Q: What does GGA-PBEsol give for rhombohedral CrMn<sub>3</sub>Mo<sub>2</sub> (space group R-3m) (+1% biaxial strain in (0001), no Poisson relaxation) (remark: without LO-TO splitting)?
A: The highest phonon wavenumber at q = 0 (without LO–TO splitting) is 345 cm^-1.

Task: estimate the r²SCAN result for cubic CuMgTiZn (space group F-43m) (remark: without LO-TO splitting).
Answer: highest phonon wavenumber at q = 0 (without LO–TO splitting) 294 cm^-1

Q: What does GGA-PBEsol give for monoclinic MgSe<sub>4</sub>Zn<sub>3</sub> (space group Pm) (remark: without LO-TO splitting)?
A: The highest phonon wavenumber at q = 0 (without LO–TO splitting) is 300 cm^-1.

Q: What does GGA-PBEsol give for orthorhombic Mg<sub>2</sub>S<sub>3</sub>TeZn<sub>2</sub> (space group Amm2) (ε = -3.6% along [010], all other strain components zero) (remark: without LO-TO splitting)?
A: The highest phonon wavenumber at q = 0 (without LO–TO splitting) is 406 cm^-1.

Task: estimate the HSE result for BaPb2Te3 (space group P-3m1) (on the lattice of BaSn2Te3) (remark: without LO-TO splitting).
Answer: highest phonon wavenumber at q = 0 (without LO–TO splitting) 129 cm^-1

Task: estimate the HSE result for orthorhombic GaNbRu<sub>3</sub>Ti (space group Amm2) (remark: without LO-TO splitting).
Answer: highest phonon wavenumber at q = 0 (without LO–TO splitting) 298 cm^-1

Task: estimate the MACE-MPA-0 (machine-learned potential) result for cubic Fe<sub>2</sub>InTa (space group Fm-3m) (remark: without LO-TO splitting).
Answer: highest phonon wavenumber at q = 0 (without LO–TO splitting) 215 cm^-1

Task: estimate the PET-MAD-S 1.6 (machine-learned potential) result for BSi2P (space group I-42d) (at 6 GPa) (remark: without LO-TO splitting).
Answer: highest phonon wavenumber at q = 0 (without LO–TO splitting) 790 cm^-1

Task: estimate the GGA-PBEsol result for tetragonal AlInP<sub>2</sub> (space group P-4m2) (+3% (100) biaxial strain) (remark: without LO-TO splitting).
Answer: highest phonon wavenumber at q = 0 (without LO–TO splitting) 409 cm^-1

Q: What does HSE give for tetragonal HfMgSc<sub>2</sub> (space group P4/mmm) (remark: without LO-TO splitting)?
A: The highest phonon wavenumber at q = 0 (without LO–TO splitting) is 247 cm^-1.

Q: What does GGA-PBEsol give for tetragonal PTa (space group I4<sub>1</sub>md) (-0.8% (001) biaxial strain) (remark: without LO-TO splitting)?
A: The highest phonon wavenumber at q = 0 (without LO–TO splitting) is 412 cm^-1.
As measured, unstrained PTa (I41md) has a highest zone-centre phonon of 411 cm⁻¹ (single crystal, Raman at room temperature).

Task: estimate the r²SCAN result for monoclinic Al<sub>4</sub>O<sub>7</sub>Sr (space group C2/c) (uniaxial strain ε = +1% along [010]) (remark: without LO-TO splitting).
Answer: highest phonon wavenumber at q = 0 (without LO–TO splitting) 955 cm^-1

Task: estimate the PET-OMat-S (machine-learned potential) result for monoclinic Cd<sub>3</sub>Se<sub>3</sub>TeZn (space group Pm) (remark: without LO-TO splitting).
Answer: highest phonon wavenumber at q = 0 (without LO–TO splitting) 195 cm^-1

Q: What does GGA-PBEsol give for orthorhombic Cd<sub>3</sub>Mg<sub>2</sub>Te<sub>6</sub>Zn (space group C222) (remark: without LO-TO splitting)?
A: The highest phonon wavenumber at q = 0 (without LO–TO splitting) is 260 cm^-1.

Task: estimate the GGA-PBEsol result for cubic AgNiSc<sub>2</sub> (space group Fm-3m) (remark: without LO-TO splitting).
Answer: highest phonon wavenumber at q = 0 (without LO–TO splitting) 240 cm^-1

Task: estimate the r²SCAN result for orthorhombic Al<sub>2</sub>AsGaInSb<sub>3</sub> (space group Amm2) (lattice fixed to that of Al<sub>2</sub>InGaPSb<sub>3</sub>) (remark: without LO-TO splitting).
Answer: highest phonon wavenumber at q = 0 (without LO–TO splitting) 333 cm^-1

Task: estimate the HISS result for Ti3Zn2Ga (space group P4/mmm) (remark: without LO-TO splitting).
Answer: highest phonon wavenumber at q = 0 (without LO–TO splitting) 257 cm^-1

Q: What does MEAM (force field) give for monoclinic Cu<sub>2</sub>Pd (space group C2/m) (uniaxial strain ε = -1.2% along [100]) (remark: without LO-TO splitting)?
A: The highest phonon wavenumber at q = 0 (without LO–TO splitting) is 216 cm^-1.

Task: estimate the r²SCAN result for monoclinic AgO<sub>3</sub>Se (space group P2<sub>1</sub>/m) (+4.5% biaxial strain in (001), no Poisson relaxation) (remark: without LO-TO splitting).
Answer: highest phonon wavenumber at q = 0 (without LO–TO splitting) 836 cm^-1

Q: What does GGA-PBEsol give for cubic AuNaSe (space group F-43m) (remark: without LO-TO splitting)?
A: The highest phonon wavenumber at q = 0 (without LO–TO splitting) is 214 cm^-1.

Q: What does GGA-PBEsol give for Hf3TiRh4As4 (space group P-43m) (remark: without LO-TO splitting)?
A: The highest phonon wavenumber at q = 0 (without LO–TO splitting) is 259 cm^-1.

Q: What does r²SCAN give for monoclinic Al<sub>4</sub>Pb<sub>4</sub>Sc<sub>3</sub>Y (space group Cm) (remark: without LO-TO splitting)?
A: The highest phonon wavenumber at q = 0 (without LO–TO splitting) is 273 cm^-1.

Task: estimate the GGA-PBEsol result for monoclinic AsBiLa<sub>3</sub>Sb (space group C2/c) (at p = 0.5 GPa) (remark: without LO-TO splitting).
Answer: highest phonon wavenumber at q = 0 (without LO–TO splitting) 150 cm^-1

Q: What does GGA-PBEsol give for tetragonal AlNaSe<sub>4</sub>Si (space group I-4) (remark: without LO-TO splitting)?
A: The highest phonon wavenumber at q = 0 (without LO–TO splitting) is 415 cm^-1.

Q: What does HSE give for cubic Cr<sub>2</sub>W (space group Fd-3m) (remark: without LO-TO splitting)?
A: The highest phonon wavenumber at q = 0 (without LO–TO splitting) is 426 cm^-1.

Task: estimate the GGA-PBEsol result for cubic CdCl<sub>3</sub>Cs (+4.5% biaxial strain in (001), no Poisson relaxation) (remark: without LO-TO splitting).
Answer: highest phonon wavenumber at q = 0 (without LO–TO splitting) 221 cm^-1

Task: estimate the PET-OMAD-S (machine-learned potential) result for LuMoO4Br (space group P-1) (-0.8% uniaxial strain along [001]) (remark: without LO-TO splitting).
Answer: highest phonon wavenumber at q = 0 (without LO–TO splitting) 913 cm^-1

Task: estimate the EAM (force field) result for monoclinic MoTaWZr (space group Pm) (remark: without LO-TO splitting).
Answer: highest phonon wavenumber at q = 0 (without LO–TO splitting) 241 cm^-1

Q: What does rev-vdW-DF2 give for hexagonal AlAuNb (space group P-6m2) (lattice fixed to that of HfAuAl) (remark: without LO-TO splitting)?
A: The highest phonon wavenumber at q = 0 (without LO–TO splitting) is 319 cm^-1.

Q: What does PET-MAD-S 1.6+D3(BJ) (machine-learned potential) give for hexagonal Al<sub>3</sub>InSe<sub>4</sub> (space group P6<sub>3</sub>mc) (lattice fixed to that of InAl<sub>3</sub>Te<sub>4</sub>) (remark: without LO-TO splitting)?
A: The highest phonon wavenumber at q = 0 (without LO–TO splitting) is 427 cm^-1.

Q: What does GGA-PBEsol give for NiAs-type MgTe (space group P6<sub>3</sub>/mmc) (+1.5% (11-20) biaxial strain) (remark: without LO-TO splitting)?
A: The highest phonon wavenumber at q = 0 (without LO–TO splitting) is 298 cm^-1.

Q: What does r²SCAN give for monoclinic GeO<sub>4</sub>Si (space group Cc) (+1.6% (001) biaxial strain) (remark: without LO-TO splitting)?
A: The highest phonon wavenumber at q = 0 (without LO–TO splitting) is 1120 cm^-1.